KPt (P63/mmc) / DFT-PBE / V/N: 32.2 Å³ per atom
Si–Si(O) dimer bearing NC– (left) and –CN (right) groups and subjected to +1% strain / DFT-PBE / destabilisation due to strain and steric congestion: 1.44 eV per dimer / ionization potential: 8.21 eV
cesium rubidium gallium oxide (CsRbGa$_2$O$_4$) (I$\bar{4}$, #82) / DFT-r2SCAN / formation energy per atom: -1.99 eV/atom
aluminum tantalum nitride (AlTaN$_2$) (P6$_3$/mmc, #194), (10$\bar{1}$2) facet / DFT-r2SCAN / E$_{surf}$: 2.90 J/m2
indium gallium sulfide (InGaS$_3$) (Cc, #9) / DFT-HSE06 / calculated E$_g$ (direct): 3.04 eV; vs measured: InGaS3 (P61): band gap = 2.73 eV (imaging spectroscopic ellipsometry)
(010) GaSbO$_4$ surface (Cmmm, #65) / r2SCAN+rVV10 / VBM depth below vacuum (semi-local functional): 8.22 eV / electron affinity at the semilocal level: 6.67 eV
calcium nickel oxide (CaNiO$_3$) (R$\bar{3}$, #148) / r2SCAN+U / calculated E$_g$ (direct): 1.80 eV
(001) intermetallic Mg$_4$Rh$_3$PtGa surface (Amm2, #38) / RPBE / hydrogen adsorption energy calculated with the RPBE functional: -0.25 eV / adsorption energy of CO calculated with the RPBE functional: -0.48 eV / ΔE_H* − ΔE_CO* from RPBE: 0.22 eV
iridium platinum tin phosphide (IrPtSnP) (I4mm, #107) / DFT-r2SCAN / total magnetic moment per atom: 0.00 Bohr magnetons per atom
BaNi2Si2 (I4/mmm), (103) surface, no spin / r2SCAN+rVV10 / WF: 2.89 eV
(121) intermetallic Pd$_4$Sn surface (I4/m, #87) / PET-MAD, on a structure that it relaxed and DFT didn't / O adsorption energy from a machine-learned potential (structure relaxed with the same potential): 1.38 eV / OH adsorption energy from relaxation with a machine-learned potential: 0.33 eV / difference in adsorption energies (O minus OH) from geometry optimisation with a machine-learned force field: 1.05 eV
(001) InOBr surface (Pmmn, #59) / r2SCAN+rVV10 / electron affinity (EA) from the exchange-correlation functional used for the slab: 4.89 eV / IP from the functional used for the slab: 7.52 eV
(011) monazite-type LaAsO$_4$ surface / r2SCAN+rVV10 / electron affinity at the semilocal level: 2.51 eV / VBM depth below vacuum (semi-local functional): 7.64 eV
zinc gallium sulfide (Zn$_2$Ga$_2$S$_5$) (P$\bar{4}$, #81), P substitutional on S / r2SCAN+rVV10, against HSE06's band edges / depth of the donor charge transition level from the CBM: 3.34 eV / E$_A$ − E$_V$: 0.44 eV / distance of the deepest charge transition level from the closer band edge: 0.44 eV
lead magnesium iodide (PbMg$_2$I$_6$) (P$\bar{3}$m1, #164) / r2SCAN+rVV10 / lowest zone-center optical phonon frequency: 13 cm^-1 / ω$_{max}$(Γ) with LO–TO splitting: 275 cm^-1
RbAlMo2O8 (P-3m1) / PBE0 / electronic band gap at the PBE0 level: 6.20 eV